{"compound": "SnPbGe2", "space_group": "R3m", "method": "revPBE", "average DOS within approximately ±0.2 eV of the Fermi level [states/eV per atom]": 0.109}
{"compound": "ideal beta-cristobalite GeO2", "system": "under biaxial strain of -1% in the (110) plane", "method": "AM05", "cell volume per atom [A^3/atom]": 21.3, "experiment": "unstrained GeO2 (P42/mnm): volume 9.20 Å³/atom (diffraction)"}
{"compound": "Cu9CoPt2", "space_group": "P4/mmm, No. 123", "method": "optB86b-vdW", "average DOS within approximately ±0.4 eV of the Fermi level [states/eV per atom]": 0.622, "spin polarisation of the electronic states near the Fermi level [%]": -40.55, "largest local magnetic moment (spin contribution) [μ_B]": 1.392}
{"compound": "CuAu-I ordered GaInAs2", "method": "PBE", "relative energy E_rel (reference: Cm structure) [meV per atom]": -5.90}
{"compound": "NbScSr4O8", "space_group": "C2/m, No. 12", "system": "ε_[010] = +1%, uniaxial", "method": "PBE", "maximum distance from Sr to its first-shell neighbors [angstrom]": 3.021, "⟨ε⊥⟩ [%]": -0.211}
{"compound": "Ga3P2As", "space_group": "Imm2, No. 44", "method": "PET-MAD-S 1.6 (machine-learned potential)", "shear modulus (VRH average) [GPa]": 45.97, "VRH Young's modulus [GPa]": 113.7, "polycrystalline Poisson's ratio ν (Hill average)": 0.237, "empirical Vickers hardness estimate [GPa]": 6.941, "longitudinal sound velocity vl (polycrystalline) [km s⁻¹]": 5.413, "speed of sound (shear waves, polycrystal) [km s⁻¹]": 3.179}
{"compound": "AlGa5P6", "space_group": "Cm, No. 8", "system": "ε_[010] = -1%, uniaxial", "method": "PBE", "cell volume per atom [A^3/atom]": 20.7}
{"compound": "Nb4Hf3C3N4", "space_group": "Cm, No. 8", "method": "PBEsol", "cell volume per atom [A^3/atom]": 11.2}
{"compound": "TaMoN", "space_group": "P3m1", "method": "WC", "calculated E_gap [eV]": 0.00}
{"compound": "NbVWO8", "space_group": "Cm", "method": "PBEsol", "cell volume per atom [A^3/atom]": 13.3}
{"compound": "InP", "system": "ε_[110] = -0.75%, uniaxial", "method": "GFN1-xTB (tight binding)", "cell volume per atom [A^3/atom]": 26.6, "experiment": "unstrained InP (F-43m): volume 25.27 Å³/atom (diffraction)"}
{"compound": "Zn3W", "space_group": "Pm-3m, No. 221", "method": "PBE", "average DOS within approximately ±0.2 eV of the Fermi level [states/eV per atom]": 0.229, "average Fermi velocity [10⁵ m/s]": 5.906, "shear modulus (VRH average) [GPa]": 94.59, "VRH Young's modulus [GPa]": 239.2, "stiffness matrix element C11 [GPa]": 257.6, "stiffness matrix element C12 [GPa]": 125.1}
{"compound": "AlGaP2", "space_group": "P-4m2, No. 115", "system": "ε_[100] = -0.75%, uniaxial", "method": "CHGNet 0.3.0 (machine-learned potential)", "cell volume per atom [A^3/atom]": 20.9}
{"compound": "SnZnN2", "space_group": "R-3m, No. 166", "method": "PET-OMAD-S+D3(BJ) (machine-learned potential)", "cell volume per atom [A^3/atom]": 10.9}
{"compound": "CaTiMoO6", "space_group": "P312", "system": "+2% uniaxial strain along [0001], other dimensions held", "method": "PBEsol", "calculated E_gap [eV]": 2.68}
{"compound": "TiTaW2Mo4", "space_group": "R-3m", "system": "+0.5% biaxial strain in the (0001) plane", "method": "PBEsol", "average DOS within approximately ±0.2 eV of the Fermi level [states/eV per atom]": 0.618, "strain-induced change in total energy [meV per atom]": 0.852, "mean biaxial stress (tension positive) [GPa]": 1.848}
{"compound": "wurtzite SiC", "system": "under biaxial strain of -1.5% in the (0001) plane", "method": "Vashishta (force field)", "remark": "without LO-TO splitting", "highest phonon wavenumber at q = 0 (without LO–TO splitting) [cm-1]": 1028, "experiment": "unstrained SiC (3C (zinc blende), F-43m): highest zone-centre phonon 797.5 cm⁻¹ (292 K, FTIR reflectance)"}
{"compound": "Ba3HfTi2O9", "space_group": "P4/mmm", "method": "r2SCAN", "remark": "doubtful", "hole effective mass mh* harmonically averaged over directions [mₑ]": 1.246}
{"compound": "thorutite (Ti2ThO6)", "method": "PBEsol", "formation energy from the elements [eV atom⁻¹]": -3.41, "experiment": "formation enthalpy -3095 kJ/mol, or -3.5642 eV/atom (monoclinic (thorutite), 298 K)"}
{"compound": "TiHfPb2O6", "space_group": "Amm2, No. 38", "method": "MACE-MPA-0 (machine-learned potential)", "remark": "without LO-TO splitting", "highest phonon wavenumber at q = 0 (without LO–TO splitting) [cm-1]": 761}
{"compound": "MoCrO6", "space_group": "Amm2", "system": "+0.75% biaxial strain in the (001) plane", "method": "HSE06", "calculated lowest direct band-gap energy E_dir [eV]": 3.364}
{"compound": "SnZnPbSe4", "space_group": "I-4, No. 82", "system": "ε_[001] = -2%, uniaxial", "method": "r2SCAN", "strain-induced change in total energy [meV per atom]": 0.945, "uniaxial tensile stress (negative in compression) [GPa]": -0.469}
{"compound": "Zn2CoMo", "space_group": "P4/mmm, No. 123", "method": "PBE", "average DOS within approximately ±0.2 eV of the Fermi level [states/eV per atom]": 1.092, "average Fermi velocity [10⁵ m/s]": 2.587, "spin polarisation of the electronic states near the Fermi level [%]": -57.33, "largest local magnetic moment (spin contribution) [μ_B]": 1.609}
{"compound": "ZrFeAuIn", "space_group": "P4mm", "method": "PET-OMat-S (machine-learned potential)", "formation energy from the elements [eV atom⁻¹]": -0.21}
{"compound": "WSiC2", "space_group": "R3m, No. 160", "system": "ε_[0001] = +2.25%, uniaxial", "method": "PET-OMAD-S (machine-learned potential)", "cell volume per atom [A^3/atom]": 11.6}
{"compound": "Ba3Hf2TiO9", "space_group": "P-3m1", "method": "MACE-MPA-0 (machine-learned potential)", "cell volume per atom [A^3/atom]": 14.3}
{"compound": "SnTi2Pb3O9", "space_group": "Pm, No. 6", "system": "ε_[010] = -0.8%, uniaxial", "method": "PBE", "remark": "doubtful", "hole effective mass mh* harmonically averaged over directions [mₑ]": 0.699}
{"compound": "MnNb", "space_group": "Cmmm, No. 65", "method": "PBEsol", "magnetic moment [Bohr magnetons per atom]": 0.27}
{"compound": "CaRbBr2I", "space_group": "Pmma, No. 51", "system": "ε_[001] = -2.4%, uniaxial", "method": "LDA", "remark": "doubtful", "hole effective mass mh* harmonically averaged over directions [mₑ]": 1.103}
{"compound": "Mn8MgO13", "space_group": "R-3, No. 148", "method": "PBE+U", "largest local magnetic moment (spin contribution) [μ_B]": 4.170}
{"compound": "WMoS4", "space_group": "P-3m1", "system": "+0.5% biaxial strain in the (0001) plane", "method": "LDA", "calculated lowest direct band-gap energy E_dir [eV]": 1.513, "experiment": "unstrained Mo0.5W0.5S2 (alloy, P63/mmc): smallest direct gap 1.86 eV (300 K, A exciton transition energy, exciton binding not added)"}
{"compound": "Pb3Ge13", "space_group": "P3m1, No. 156", "method": "PET-OMat-S (machine-learned potential)", "formation energy from the elements [eV atom⁻¹]": 0.15}